compound; symmetry; case; method; remark; result; expt.
Zr3B4; Immm; -; DFT-r2SCAN; -; "a-axis lattice constant 3.212 Å; b-axis lattice constant 3.553 Å; unit-cell parameter c 14.89 Å; crystallographic density Dx 6.195 g/cm³; avg. NN distance rNN 2.149 Å; minimum nearest-neighbour distance 1.855 Å"; -
MgBeSe2; Cm; (010) surface, 3.8 Å film; DFT-r2SCAN; -; E_vac − E_CBM 2.59 eV; -
copper(II) metasilicate; Pmma; Ti_Si defect, 25% Ti doping; DFT (LDA); not the ground state; "M_tot per cell 3.999 μB; largest on-site spin moment 0.607 μB"; -
Nb2RuAl3; -; (10-10) film, about 13 Å thick (on the ordered crystal's own axes); HISS+SOC; -; theoretical electronic band gap 0.00 eV; -
MnCaOS(100) slab; Cmc2_1; 9.4 Å slab; DFT-r2SCAN; not the ground state; E_surf 0.91 J/m²; -
GdSr2O4; Pbam; -; HISS; -; largest on-site spin moment 6.824 μB; -
Co2YSi2(100) slab; I4/mmm; 5.7 Å slab; DFT-r2SCAN; -; work function φ 4.17 eV; -
Li2RbF3(100) slab; I4/mmm; 7.7 Å slab; r²SCAN+D3(BJ)-ATM; -; ionization energy 7.21 eV; -
Zn7S6Te; P1; P substituting for S (site 5 of 6), 1 in 12; DFT-r2SCAN; -; "a-axis lattice constant 3.803 Å; b-axis lattice constant 8.801 Å; unit-cell parameter c 9.592 Å; average nearest-neighbor distance at the 4-coordinate dopant site 2.290 Å; per-atom volume change ΔV/V0 -0.039 %"; -
Pt2Pd8Sn; C2/m; (001) surface, 5.9 Å film; DFT-HSE06; doubtful: it includes the strain energy of another functional's geometry; E_surf 1.84 J/m²; -
rock-salt lead monoselenide; -; N_Se defect, site fraction 1/16; DFT-HSE06; -; "theoretical widest band gap in the vicinity of the Fermi level 0.627 eV; theoretical energy of the lowest unoccupied state relative to the highest occupied state 0.000 eV"; undoped PbSe (Fm-3m): band gap 0.26 eV (295 K, optical absorption edge)
Na2MgSnSe4; I-4; (100) surface, 17.2 Å film; DFT (LDA); doubtful: it includes the strain energy of another functional's geometry; E_surf 0.44 J/m²; -